formula & space group & case & observed & method & remark & result \\
\hline
ordered Cd$_{0.5}$Hg$_{0.5}$Te & P3m1 & -1% uniaxial strain parallel to [11$\bar{2}$0] & - & DFT (r2SCAN) & - & E$_{strained}$ − E$_{unstrained}$ 0.461 meV atom⁻¹; tension-positive uniaxial stress -0.391 GPa \\
O$_{4}$TiV & I$\bar{4}$m2 & initial symmetry I$\bar{4}$m2 & - & SCAN & doubtful: it includes the strain energy of another functional's geometry & formation energy per atom -3.01 eV atom⁻¹ \\
Li2GeTeO6 & R3 & - & - & DFT (LDA) & - & hole effective mass (harmonic mean over directions) 2.071 m_0 \\
La$_{2}$O$_{3}$ & P6/mmm & initial structure: P321 & - & WC & - & energy relative to the P$\bar{3}$m1 phase 245.9 meV atom⁻¹ \\
SiSn & P63/mmc & - & - & GFN1-xTB (tight binding) & - & modulus of rigidity (Hill average) 20.81 GPa; Hill-averaged Young's modulus 56.77 GPa; elastic constant C$_{11}$ 94.07 GPa; elastic constant C$_{12}$ 62.17 GPa; elastic constant C$_{13}$ 48.49 GPa; elastic constant C$_{33}$ 122.6 GPa \\
2H-S$_{2}$W & - & - & highest zone-centre phonon 438.3 cm⁻¹ (powder, 300 K, infrared reflectance) & rVV10 & without LO-TO splitting & ω$_{max}$(Γ) 418 cm⁻¹ \\
ordered ZrSe$_{1.5}$S$_{0.5}$ & - & two-dimensional (2D) nanosheet, +1.5% in-plane biaxial strain & - & DFT (LDA) & - & ionization energy 5.93 eV \\
CuAu-ordered GaAlAs2 & P-4m2 & - & - & PW91 & - & volume 23.7 Å³/atom \\
SiGe & C2/m & - & - & PET-OMat-S (machine-learned potential) & - & incompressibility 72 GPa \\
F$_{6}$SiTl$_{2}$ & Fm$\bar{3}$m & -3% (111) biaxial strain, out-of-plane dimension fixed & - & DFT-PBEsol & - & mean NN distance 1.971 angstrom; minimum first-shell distance around F 1.703 angstrom; maximum first-shell bond length around fluorine 1.703 angstrom \\
Ta3AlC2 & P63/mmc & - & - & rSCAN & - & electronic DOS in a window of about ±0.4 eV centered on the Fermi energy 0.173 states/eV per atom \\
Mo4Cr4CN7 & P3m1 & +2.4% biaxial strain in the (0001) plane, other dimensions held & - & PET-MAD-S 1.6 (machine-learned potential) & - & E$_{strained}$ − E$_{unstrained}$ 23.45 meV atom⁻¹; average in-plane stress (σ$_{xx}$ + σ$_{yy}$)/2 (tensile > 0) 16.20 GPa \\